Calculated properties

With r2SCAN, we obtain for Ag8Mg3Ga4WF28 in #6 an E_form of -2.40 eV per atom.
With HSE06, we obtain for orthorhombic perovskite CaTaO2N an E_form of -2.44 eV per atom.
With r2SCAN+U, we obtain for Sr9Ni7O21 (strontium nickel oxide) in #167 an E_form of -2.07 eV per atom.
With r2SCAN, we obtain for V12Ga3Ge (vanadium gallium germanide) in #47 an E_form of -0.27 eV per atom.
Calculations on wurtz-stannite Ag2CdGeS4 with r2SCANh yield an E_form of -0.48 eV per atom.
Calculations on TcHg8As7P8 in #1 with r2SCAN+rVV10 yield an E_form of 0.10 eV per atom.
With r2SCAN+rVV10, we obtain for orthorhombic CuGeO3 an E_form of -1.40 eV per atom.
With r2SCAN+rVV10, we obtain for Hg3Cd8RuSe12 (mercury cadmium ruthenium selenide) in #1 (no spin) an E_form of -0.46 eV per atom.
With r2SCAN+rVV10, we obtain for Al2Se2S in Imm2 an E_form of -1.06 eV per atom.
With r2SCAN+rVV10, we obtain for zinc-blende GaN in F-43m an E_form of -0.71 eV per atom. Measurements on GaN (P63mc) find a formation enthalpy of -100 kJ/mol.
With HSE06+D3, we obtain for Tl2CdGeTe4 in #121 an E_form of -0.31 eV per atom.
With r2SCAN, we obtain for Cd8Zn24Se32Br in R3m (no spin) an E_form of -0.75 eV per atom.